DFT results

Cs3CeF6 (space group Fm-3m, cubic) by r²SCAN -> volume 26.3 Å³/atom; vs lab value: volume = 24.48 Å³/atom (diffraction)